First-principles data

- CoAu2Ag (Pmm2): EAM (force field) K$_{0}$ 160 GPa
- indium sodium oxide In$_{3}$Na$_{5}$O$_{4}$ (I4/mmm): MACE-MPA-0 (machine-learned potential) K$_{0}$ 40 GPa
- tantalum metal (Im$\bar{3}$m): r2SCAN meta-GGA K$_{0}$ 200 GPa [experimental value: bulk modulus = 200 GPa]
- titanium molybdenum sulfide TiMoS$_{4}$ (P$\bar{6}$m2): PBE+D3(BJ) K$_{0}$ 56 GPa
- monoclinic RDP (P2$_{1}$/c): DFT (PBE) K$_{0}$ 22 GPa
- Be5Sc (P6/mmm): DFT (PBE) K$_{0}$ 109 GPa
- SiSn (Pmm2): r²SCAN+D3(BJ)-ATM K$_{0}$ 62 GPa
- diamond-cubic germanium: r2SCAN meta-GGA K$_{0}$ 73 GPa [experimental value: bulk modulus = 77.2 GPa (isothermal)]
- Ba8As4OH2 (I4/mmm): DFT (PBEsol) K$_{0}$ 40 GPa
- cobalt metal (Fm$\bar{3}$m): DFT (PBEsol) K$_{0}$ 241 GPa [experimental value: bulk modulus = 187 GPa (fcc)]
- gallium aluminum arsenide GaAlAs$_{2}$ (P3m1): DFT (PBEsol) K$_{0}$ 71 GPa
- scandium monoarsenide (Fm$\bar{3}$m), lattice parameters set to ScP values: DFT (PBEsol) K$_{0}$ 131 GPa
- GeZrCSn (P3m1): PET-OMat-S (machine-learned potential) K$_{0}$ 85 GPa
- Pt-Bi compound Pt$_{2}$Bi$_{3}$ (P6$_{3}$/mmc): DFT (PBEsol) K$_{0}$ 107 GPa
- bismuth ruthenium iron oxide Bi$_{2}$RuFeO$_{6}$ (R3): MACE-MPA-0 (machine-learned potential) (remark: doubtful: the cell's symmetry or starting geometry may have kept it from a lower structure) K$_{0}$ 102 GPa
- niobium monophosphide (Fm$\bar{3}$m): DFT (PBE) K$_{0}$ 172 GPa [experimental value: NbP (I41md): bulk modulus = 207 GPa (synchrotron XRD in a diamond anvil cell)]
- magnesium zinc oxide Mg$_{4}$ZnO$_{5}$ (R$\bar{3}$m): SevenNet-0 (machine-learned potential) K$_{0}$ 142 GPa
- L12 PtNi$_{3}$ (Pm$\bar{3}$m), lattice parameters set to PtCu$_{3}$ values: EAM (force field) K$_{0}$ 178 GPa
- InB3P4 (P-43m): DFT-LDA K$_{0}$ 129 GPa
- Fe-Pt-Ni compound FePtNi$_{2}$ (Pmm2): EAM (force field) K$_{0}$ 197 GPa
- Fe-Co-Pt-Ni compound FeCoPtNi (Pmmm): EAM (force field) K$_{0}$ 185 GPa
- Ta4FeTe4Se4 (F-43m): MACE-MPA-0 (machine-learned potential) (remark: not the ground state) K$_{0}$ 69 GPa
- chromium vanadium tantalum oxide CrV$_{4}$TaO$_{12}$ (Cmmm): PET-OMat-S (machine-learned potential) K$_{0}$ 217 GPa
- rock salt zirconium mononitride (Fm$\bar{3}$m): DFT (PBE) K$_{0}$ 250 GPa [experimental value: bulk modulus = 248 GPa]
- EuPbS2 (R-3m): SevenNet-0 (machine-learned potential) K$_{0}$ 49 GPa
- Ni$_{4}$Si$_{3}$Ge (Pm): GFN1-xTB (tight binding) (remark: doubtful: it relaxed to a cell whose proportions differ from the given one's by over 8%) K$_{0}$ 91 GPa
- HfGe$_{2}$SiO$_{8}$ (C2/m): MACE-MPA-0 (machine-learned potential) K$_{0}$ 216 GPa
- tin hafnium oxide SnHfO$_{4}$ (Cmmm): DFT (PBEsol) K$_{0}$ 209 GPa
- sulfur diiodide (P4$_{2}$/mnm), lattice parameters set to SeI$_{2}$ values: MACE-MPA-0+D3(BJ) (machine-learned potential) K$_{0}$ 9 GPa
- PtPdHg2 (C2/m): PET-OMAD-S (machine-learned potential) K$_{0}$ 141 GPa
- L12 Pd$_{3}$Mn (Pm$\bar{3}$m): DFT (PBE) K$_{0}$ 151 GPa
- In3PAsSb (P3m1): PET-OMat-S (machine-learned potential) K$_{0}$ 45 GPa